Computed values

Compound  Space group  System  measured  Functional  Remark  Result
(110)-oriented L10 CuNi surface  -  8.7 Å slab  -  PBEsol  -  surface energy σ 2.27 J/m2
pyrite-type ruthenium ditelluride  -  neutral Ru-on-Te antisite, calculated in a cell of 24 atoms  -  LDA  -  calculated HOMO-LUMO energy gap ΔE_HL 0.000 eV
ordered In₀.₇₅Al₀.₂₅As  #160  Si-on-As substitution (site 2 of 4), doped with 25% silicon  -  PBEsol  -  a-axis lattice constant 4.194 Å; lattice parameter c 42.00 Å; mean dopant–neighbour distance over the 4 closest atoms 2.571 Å; volume change per atom -0.667 %
tetragonal perovskite lead titanate  -  N-on-O substitution (1-fold site), doped with 8.33% nitrogen  -  HSE06  -  calculated max. energy gap near E_F 2.535 eV; calculated HOMO-LUMO energy gap ΔE_HL 0.000 eV
AuSe  -  (010) film, about 8 Å thick, with Ag for the outermost Au  -  LDA  -  electron affinity (EA) 4.61 eV
ordered Hg₀.₅Zn₀.₅S₀.₇₅Se₀.₂₅  #156  neutral missing S atom (next to 1 Hg and 3 Zn), calculated in a cell of 32 atoms  -  r2SCAN  -  calculated max. energy gap near E_F 0.514 eV; calculated HOMO-LUMO energy gap ΔE_HL 0.514 eV
intermetallic HfCo₂  #227  Ni-on-Co substitution, 1 out of 16  -  r2SCAN  -  density of states within about 0.4 eV of the Fermi energy 0.794 states/eV per atom; near-E_F spin polarization -31.27 %; highest spin moment of any atom 1.281 Bohr magnetons
(100)-oriented ordered In₀.₅Ga₀.₅As surface  #5  8.4 Å slab  -  PBE  -  ionisation energy 4.96 eV
WSSe  -  two-dimensional structure  -  HSE06  -  electron affinity (EA) 3.47 eV
Ga₃Ca₂SrGe₃H₃  #146  -  -  PBEsol  doubtful  relative permittivity ε_r (electronic contribution, averaged over directions) 16.79; n_∞ (orientational average) 4.097
Pb2STe  R-3m  -  -  HSE06  -  calculated max. energy gap near E_F 1.033 eV; calculated HOMO-LUMO energy gap ΔE_HL 1.033 eV
AlBN₂  #160  Si-on-N substitution (site 4 of 4), 1 out of 16  -  PBEsol  doubtful: it includes the strain energy of another functional's geometry  energy of substitution 6.44 eV
HfSSe  -  neutral missing Hf atom in a sheet, calculated in a cell of 36 atoms  -  PBE  -  ionisation energy 6.23 eV
PdNiSi₂ (palladium nickel silicide)  #11  -  -  PBE  -  cell volume per atom 13.7 Å3/atom
CdSn₅O₆ (cadmium tin oxide)  #6  two-dimensional structure, 2-layer stack  -  PBE+D3(BJ)  -  ⟨d_NN⟩ 2.188 Å; thickness excluding van der Waals radii 7.099 Å; average interlayer distance d 4.729 Å
(100)-oriented AlFe₂B₂ MAB phase surface  -  5.8 Å slab  -  PBEsol  -  surface energy σ 3.28 J/m2
ordered Mo₀.₅W₀.₅S₀.₅Se₁.₅  #156  -  -  HSEsol  doubtful: the step to a band edge, which was taken from another method's bands, may not hold here  calculated max. energy gap near E_F 1.182 eV; calculated HOMO-LUMO energy gap ΔE_HL 1.182 eV
ordered PtSSe₀.₆Te₀.₄  #8  Bi-on-Pt substitution (next to 1 S, 3 Se and 2 Te), doped with 20% bismuth  -  LDA  -  density of states within about 0.4 eV of the Fermi energy 0.294 states/eV per atom
aluminum niobate  #60  -  -  r²SCAN+rVV10  -  directionally averaged hole effective mass (harmonic mean) 1.468 m_0; G_H 123.6 GPa; Young's modulus (Voigt–Reuss–Hill average) 319.2 GPa; VRH Poisson's ratio 0.292; longitudinal wave velocity of the polycrystalline aggregate 9.078 km/s
Ga₂In₄Se₅S  #8  -  -  PBE+D3(BJ)  -  a-axis lattice constant 16.50 Å; lattice parameter b 3.903 Å; lattice parameter c 12.14 Å; theoretical density 5.259 g/cm3; ⟨d_NN⟩ 2.551 Å; β angle of the conventional unit cell 124.1 °
(010)-oriented ordered Ge₀.₅Si₀.₅O₂ surface  #65  9.2 Å slab  -  LDA  -  ionisation energy 7.72 eV
TiTaSi₂ (titanium tantalum silicide)  #187  Mo-on-Ta substitution, 1 out of 9  -  PET-OMAD-S (machine-learned potential)  doubtful  energy of substitution 0.19 eV
YVO4  I41/amd  -  band gap = 3.8 eV (zircon, single crystal, optical absorption and reflectance)  HSE06  -  calculated band gap E_g 4.46 eV
CuAgInSn  P3m1  (11-20) surface, 6.4 Å film  -  revPBE  -  density of states within about 0.2 eV of the Fermi energy 0.390 states/eV per atom